Simulation summary

ordered Ge0.875Si0.125 [Pmm2, orthorhombic], -3% (100) biaxial strain by DFT (PBEsol) -> lowest optical phonon at the zone centre (negative if imaginary) 65.26 cm⁻¹
rhombohedral Sb [R-3m, rhombohedral], +2% (0001) biaxial strain by DFT (PBEsol) -> lowest optical phonon at the zone centre (negative if imaginary) 70.48 cm⁻¹
TaTiSi2 [Cmmm] by DFT (r2SCAN) -> volume 15.1 Å³ per atom
Cd3F2Br2Cl2 [Fmmm, orthorhombic] by HSE06@PBE -> calculated band gap 3.31 eV
ZnHgCdS3 [P3m1, trigonal] by PBE+D3(BJ) -> shear modulus (Hill average) 18.09 GPa, Young's modulus (Hill average) 49.48 GPa, elastic constant C11 87.70 GPa, elastic constant C12 46.66 GPa, elastic constant C13 46.40 GPa
BeNaAs [P63/mmc, hexagonal], initial symmetry P63/mmc by DFT (PBE) -> lattice constant a 3.835 Å, lattice constant c 9.017 Å, density 3.093 g/cm³, mean distance to the nearest neighbour 2.529 Å, shortest distance from Be to another atom 2.214 Å; vs experiment: a = 3.82, c = 8.948 Å (diffraction), density = 3.16 g/cm³ (Ni2In type, directly measured density)
ordered Cd0.5Hg0.5Se [P3m1, trigonal] by PET-OMat-S (machine-learned potential) (remark: without LO-TO splitting) -> highest zone-center phonon 168 cm⁻¹
MgSn5O6 [P4mm, tetragonal] by DFT (LDA) -> volume 16.8 Å³ per atom
PtNiGeSi [Pm] by PET-MAD-S 1.6 (machine-learned potential) -> volume 14.2 Å³ per atom
SnHfGe2O8 [Cm, monoclinic] by MACE-MPA-0 (machine-learned potential) -> volume 12.5 Å³ per atom
Ti4TaC5 [R-3m, rhombohedral], -1.5% axial strain in the [0001] direction by GFN1-xTB (tight binding) -> volume 9.3 Å³ per atom
ordered W0.5Mo0.5N [Pmc21, orthorhombic], -1.5% (100) biaxial strain by DFT (r2SCAN) -> volume 9.9 Å³ per atom